Calculated properties

T2-MgAl2C2 by PBE+D3(BJ) => effective mass of electrons 0.36 mₑ
Sr2ZnN2 in I4/mmm by rev-vdW-DF2 => effective mass of electrons 0.32 mₑ
O3-sodium cobalt oxide in R-3m, +1% biaxial strain in the (0001) plane by r2SCAN => effective mass of electrons 1.20 mₑ
C in Fd-3m, +0.8% biaxial strain in the (001) plane by SCC-DFTB (tight binding) => effective mass of electrons 0.38 mₑ [experiment: unstrained C (diamond, Fd-3m): electron mass 0.386 m_e (single crystal, conductivity, time-resolved cyclotron resonance)]
wurtzite zinc sulfide in P63mc, -2% biaxial strain in the (0001) plane by PBE => effective mass of electrons 0.19 mₑ [experiment: unstrained ZnS (P63mc): electron mass 0.28 m_e (experimental value quoted from Madelung's 1992 compilation)]
beryllium telluride (BeTe) in F-43m, +1% uniaxial strain along [111] by PW91 => effective mass of electrons 0.38 mₑ
Sr3CaZn2N4 in Amm2 by PBEsol => effective mass of electrons 0.34 mₑ
ScInN2 in R-3m by PW91 => effective mass of electrons 0.72 mₑ
CsZnCl3 in Pm-3m by mBJ => effective mass of electrons 0.34 mₑ
vacancy-ordered double perovskite cesium hexachlorostannate, -0.5% biaxial strain in the (001) plane by r2SCAN => effective mass of electrons 0.60 mₑ
boron arsenide (BAs) in P-6m2 by rev-vdW-DF2 => effective mass of electrons 0.35 mₑ
Ca2ZnN2 in I4/mmm by PBE+D3(BJ) => effective mass of electrons 1.20 mₑ
ordered ZnS0.5Te0.5 in P-4m2, +2.4% biaxial strain in the (001) plane by optB86b-vdW => effective mass of electrons 0.12 mₑ
antifluorite Rb2Se in Fm-3m by GLLB-SC => effective mass of electrons 0.39 mₑ
MgZnSe2 in R-3m by PBEsol (remark: doubtful: the gap is so narrow that the bands may be inverted) => effective mass of electrons 0.22 mₑ
TiNiSi in F-43m, +1.2% uniaxial strain along [001] by LDA (remark: doubtful) => effective mass of electrons 0.88 mₑ